Computed values

Task: estimate the r²SCAN result for NiWSe₄ (space group P2/c, monoclinic).
Answer: cell parameter a 5.431 Å, unit-cell parameter b 6.979 Å, c-axis lattice parameter 6.092 Å, crystallographic density D_x 8.034 g/cm3, average nearest-neighbor distance 2.422 Å and β angle of the conventional unit cell 91.54 degrees

Q: What does WC give for hcp Ta (space group P6₃/mmc, hexagonal) (remark: doubtful)?
A: The Fermi velocity averaged over the Fermi surface is 4.627 10⁵ m/s.

Q: What does rev-vdW-DF2 give for TiSe₅ (space group Cmcm, orthorhombic) (-1.2% (010) biaxial strain)?
A: The elastic strain energy is 3.114 meV per atom and the average in-plane stress (tensile positive) is -1.673 GPa.

Q: What does r²SCAN give for LuBiAl₂O₆ (space group P4/mmm, tetragonal) (remark: doubtful)?
A: The m_h* (harmonic average over directions) is 1.020 m_0.

In the lab, unstrained BaO (phase not stated) shows an electron mass of 0.86 m_e (500 to 700 K, polaron, Hall mobility).
Q: What does r2SCAN+D4 give for B8 BaO ((101̄0) plane strained biaxially by -3%, remaining dimensions unchanged) (remark: doubtful)?
A: The electron band mass is 0.54 m_0.

Q: What does HSE06+D3 give for ferroelectric thiourea (CH₄N₂S) (external pressure of 1 GPa)?
A: The atomic volume is 10 Å³/atom.

Task: estimate the SCAN+rVV10 result for PbSrSc₄O₈ (space group P3̄1m, trigonal).
Answer: atomic volume 16 Å³/atom

Q: What does r²SCAN give for Cd₂Hg₂Te₃S (space group P1, triclinic) (-2% uniaxial strain parallel to [001])?
A: The elastic strain energy is 0.990 meV per atom and the axial stress under uniaxial loading (tensile positive) is -0.443 GPa.

Q: What does GGA-PBEsol give for Zr3PtNiCuAl3 (space group P-6)?
A: The incompressibility is 149 GPa.

Q: What does GGA-PBEsol give for LaCdPO (space group R3̄m, rhombohedral)?
A: The computed smallest valence-to-conduction band gap at the same k-point is 1.370 eV.

Q: What does HSE06+D3(BJ) give for AsSF (space group P2₁, monoclinic)?
A: The computed band gap E_g is 3.3 eV.

Task: estimate the LDA result for Co₆Pd₂SiGe₃ (space group P3m1, trigonal) (remark: doubtful: it includes the strain energy of another functional's geometry).
Answer: formation enthalpy -0.3 eV/atom

In experiments on MgO (rocksalt, Fm-3m), the band gap is 7.77 eV (300 K).
Task: estimate the LDA result for MgO (space group R3m, rhombohedral).
Answer: computed band gap E_g 3.7 eV

Task: estimate the HSE06 result for Sr2LaTaO6 (space group R-3).
Answer: incompressibility 131 GPa

Task: estimate the HSE06 result for Ga2Al2NAs3 (space group P3m1) (remark: doubtful: it includes the strain energy of another functional's geometry).
Answer: formation enthalpy -0.4 eV/atom

Q: What does MACE-MPA-0 (machine-learned potential) give for Pd₃AuSn₂Sb₆ (space group R3̄, rhombohedral)?
A: The atomic volume is 24 Å³/atom.

Q: What does WC give for AuCo₂Sn₂ (space group Pmma, orthorhombic)?
A: The DOS near E_F (about ±0.2 eV) is 0.662 states/eV per atom, the spin polarisation in the vicinity of the Fermi level is -17.74 % and the largest atomic spin magnetic moment is 0.421 μB.

As measured, LiNbO3 (R3c) has an optical gap of 3.95 eV (taking the gap as indirect, at an unstated temperature, by optical absorption, on a near-stoichiometric single crystal).
Q: What does GW (G0W0@HSE06) give for ilmenite-type LiNbO₃ (space group R3̄, rhombohedral) (+2.25% uniaxial strain parallel to [11̄00])?
A: The computed band gap E_g is 6.3 eV.

Q: What does SevenNet-0 (machine-learned potential) give for Co₂Cu₄Al₉ (space group P3̄m1, trigonal)?
A: The shear modulus (VRH average) is 33.77 GPa, the aggregate Young's modulus Y (VRH) is 92.55 GPa, the elastic stiffness c11 is 163.6 GPa, the elastic stiffness c12 is 106.3 GPa, the elastic stiffness c13 is 83.78 GPa and the elastic stiffness c33 is 197.1 GPa.

Task: estimate the GGA-PBEsol result for Cs4TaNb3N8 (space group P-4).
Answer: electron band mass 0.43 m_0

Q: What does GGA-PBEsol give for Zr8Zn4InGa3 (space group Immm) (-3% biaxial strain in the (010) plane)?
A: The DOS near E_F (about ±0.4 eV) is 0.707 states/eV per atom, the elastic strain energy is 14.14 meV per atom and the average in-plane stress (tensile positive) is -4.197 GPa.

Q: What does HSE06+D3 give for LaFCl₂ (space group R3m, rhombohedral) (+1.5% axial strain along [11̄00] at fixed cross-section)?
A: The electron band mass is 1.33 m_0.

Experimentally, CuWO4 (P-1) has a formation enthalpy of -1105 kJ/mol (298 K).
Task: estimate the GGA-PBEsol result for monoclinic wolframite-type CuWO₄ (remark: not the ground state).
Answer: formation enthalpy -1.6 eV/atom

Q: What does HSE06 give for MnPtPdCu (space group F4̄3m, cubic) (remark: not the ground state)?
A: The atomic volume is 14 Å³/atom.

Task: estimate the SevenNet-0 (machine-learned potential) result for SO₂ (space group P4₂/mnm, tetragonal) (remark: doubtful: it includes the strain energy of another functional's geometry).
Answer: E − E(Aea2) 1051 meV per atom

Task: estimate the r2SCAN+D3(BJ) result for ZrSnS2Se2 (space group P3m1) (-2.4% biaxial strain in the (0001) plane).
Answer: computed band gap E_g 0.6 eV

Task: estimate the LDA result for Se₂S (space group P2₁, monoclinic).
Answer: m_h* (harmonic average over directions) 0.927 m_0

Task: estimate the HSE06 result for ZnAl₂O₄ spinel (space group Fd3̄m, cubic) (+1% axial strain along [110] at fixed cross-section).
Answer: computed band gap E_g 5.8 eV

Task: estimate the GGA-PBEsol result for Mo₅Co₃Ni₂ (space group Cm, monoclinic) (external pressure of 10 GPa).
Answer: computed band gap E_g 0.0 eV

In the lab, unstrained MoAs2 (C2) shows a volume of 16.77 Å³/atom (diffraction).
Q: What does r²SCAN give for MoAs₂ (space group C2/m, monoclinic) (+1% (010) biaxial strain)?
A: The atomic volume is 17 Å³/atom.

Task: estimate the GGA-PBEsol result for MgHg₃S₂Se₂ (space group R3m, rhombohedral).
Answer: DOS near E_F (about ±0.2 eV) 0.414 states/eV per atom

Q: What does GGA-PBEsol give for SnGe₅SeTe₅ (space group Pm, monoclinic) (remark: doubtful: the gap is so narrow that the bands may be inverted)?
A: The electron band mass is 0.11 m_0.